B1 ZnO by PBE+D3(BJ) (remark: doubtful) => hole mass (harmonic mean over directions) 0.777 m_e; vs measured: ZnO (wurtzite, P63mc): hole mass = 0.59 m_e
ZnNi2O4 spinel, under biaxial strain of +1% in the (111) plane by GGA-PBEsol => density of states within about 0.4 eV of the Fermi level 0.536 states/eV per atom, spin polarisation near the Fermi level 80.73 %, largest spin moment on one atom 0.806 μB, energy relative to the unstrained cell 1.786 meV/atom, mean in-plane stress, positive in tension 3.038 GPa
InGaAl2N4 (space group Cm), +2.4% [010] uniaxial strain, lateral dimensions fixed by HSE06@PBE => computed smallest direct gap 2.976 eV
InSb, keeping the GaSb lattice by PBEsol+D3(BJ) (remark: without LO-TO splitting) => highest zone-center phonon 232 cm⁻¹; vs measured: unstrained InSb (F-43m): highest zone-centre phonon = 179.5 cm⁻¹ (300 K, THz-TDS and far-FTIR reflectivity)
HfSSe, 2D slab by HSE06@PBE => electron affinity 4.6 eV
SnGeSi6 (space group Pm), +1.5% uniaxial strain along [010] by GGA-PBEsol => volume 22 Å³ per atom
Mn2CoCuSb2 (space group P-4m2) by GGA-PBEsol => density of states within about 0.2 eV of the Fermi level 0.285 states/eV per atom, spin polarisation near the Fermi level 88.38 %, largest spin moment on one atom 3.586 μB
PdTeSe (space group P3m1), under biaxial strain of -2% in the (11-20) plane by rev-vdW-DF2 => density of states within about 0.2 eV of the Fermi level 0.473 states/eV per atom, energy relative to the unstrained cell 5.693 meV/atom, mean in-plane stress, positive in tension -2.126 GPa
cubic SrSnO3 by WC (remark: doubtful: it includes the strain energy of another functional's geometry) => formation energy -2.2 eV per atom
In2CO (space group R-3m), uniaxial strain ε = -2.4% along [0001] by GGA-PBEsol => density of states within about 0.2 eV of the Fermi level 0.187 states/eV per atom, mean Fermi velocity 4.844 10⁵ m/s
TiSi5N8 (space group I-4) by GFN1-xTB (tight binding) => bulk modulus 200 GPa
KTlTeCl6 (space group P42/mmc) by DFT-LDA => formation energy -1.2 eV per atom
SnSi4C5 (space group R3m), +1.5% biaxial strain in the (10-10) plane by GGA-PBEsol => lattice constant c 39.80 Å, density 4.139 g/cm³, mean distance to the nearest neighbour 1.921 Å, shortest distance from C to its first shell of neighbours 1.870 Å, longest distance from C to its first shell of neighbours 2.066 Å, strain normal to the (10-10) plane -0.559 %
cinnabar (HgS) (space group P3121) by GGA-PBEsol (remark: doubtful) => lattice constant a 4.108 Å, mean distance from the S site to its 4 nearest neighbours 2.696 Å; vs measured: a = 4.149, c = 9.495 Å (cinnabar, 298 K, X-ray diffraction)
ThLa (space group Pm-3m), keeping the ThDy lattice by PBEsol+U => density of states within about 0.2 eV of the Fermi level 2.012 states/eV per atom, mean Fermi velocity 3.666 10⁵ m/s
1T-HfS2, under biaxial strain of +2% in the (0001) plane by PET-OMat-S+D3(BJ) (machine-learned potential) => volume 22 Å³ per atom
LuNi2B2C (space group I4/mmm), under biaxial strain of +3.6% in the (110) plane by PET-OMAD-S (machine-learned potential) => energy relative to the unstrained cell 32.16 meV/atom, mean in-plane stress, positive in tension 13.29 GPa
ScTiBiAlO6 (space group R3), +1.6% biaxial strain in the (0001) plane by GGA-PBEsol => magnetic moment 0.1 μB per atom
Mg4As2S (space group P3m1), P3m1 order with 50% unlike pairs by PW91 => volume 28 Å³ per atom
Bi2As2Se3Te3 (space group Cm), keeping the Bi2Sb2Se3Te3 lattice by PBE+D3(BJ) => mean distance to the nearest neighbour 2.714 Å, mean distance from the As site to its first shell of neighbours 2.754 Å
HfSnSSe3 (space group P3m1), (0001) biaxial strain, ε∥ = +2%, ε⊥ = 0 by TPSS => hole mass (harmonic mean over directions) 0.292 m_e
cubic perovskite PbSnO3 (space group Pm-3m) by DFT-LDA => computed band gap 1.1 eV; vs measured: PbSnO3 (Fd-3m): band gap = 2.8 eV (powder, UV-vis diffuse reflectance)
Pb2ZrTaO6 (space group P4/mmm) by r²SCAN => density 9.342 g/cm³, mean distance to the nearest neighbour 2.202 Å, lattice constant a 4.112 Å, lattice constant c 8.227 Å, mean distance from the Pb site to its 12 nearest neighbours 2.909 Å
Mg7Ta (space group Fm-3m) by EAM (force field) => shear modulus (Hill average) 21.98 GPa, Young's modulus (Hill average) 57.49 GPa, elastic constant C11 64.58 GPa, elastic constant C12 42.59 GPa, elastic constant C44 34.84 GPa